DFT results

crystal, symmetry, system, lab value, functional, remark, ω_max(Γ) [1/cm]
TlSbF4, C2, (001) plane strained biaxially by -2%, -, DFT-r2SCAN, without LO-TO splitting, 507
Be4Se3O, P-43m, +2% uniaxial strain along [110], -, DFT-r2SCAN, without LO-TO splitting, 656
TiCu2Al, Fm-3m, "+3% uniaxial strain along [110], other dimensions held", -, HISS, without LO-TO splitting, 296
CaCd2ZnTe4, R3m, -, -, DFT-r2SCAN, without LO-TO splitting, 225
Heusler ZrNi2In, Fm-3m, -, -, PET-OMat-S (machine-learned potential), without LO-TO splitting, 195
Cs2NaRhI4Br2, C2/m, -, -, r²SCAN+D3(BJ), without LO-TO splitting, 236
Ba2HfO4, I4/mmm, -, -, DFT-PBEsol, without LO-TO splitting, 541
wurtzite AlAs, P63mc, under uniaxial strain of +2.4% in the [0001] direction, "unstrained AlAs (zinc blende, F-43m): highest zone-centre phonon = 363 cm⁻¹ (Raman)", DFT-PBEsol, without LO-TO splitting, 349
Al5PBi2Sb2, R3m, "+1.6% biaxial strain in the (0001) plane, other dimensions held", -, DFT-r2SCAN, without LO-TO splitting, 410
YNiCdSi2, I-4m2, lattice fixed to that of YNiZnSi2, -, DFT-PBEsol, without LO-TO splitting, 559
In2Al3AsBi4, R3m, -, -, DFT-r2SCAN, without LO-TO splitting, 298
BaCaIn2AsP, C2/m, lattice fixed to that of BaCaAg2AsP, -, DFT-PBEsol, without LO-TO splitting, 309
TaW2Ge6, C222, -, -, DFT-PBEsol, without LO-TO splitting, 260
CrAlH6, R-3, -, -, HSE12s, without LO-TO splitting, 2088
BeHgGeTe4, I-4, -, -, DFT-HSE06, without LO-TO splitting, 452
Ga3InAsSb2P, Pm, -, -, DFT (LDA), without LO-TO splitting, 348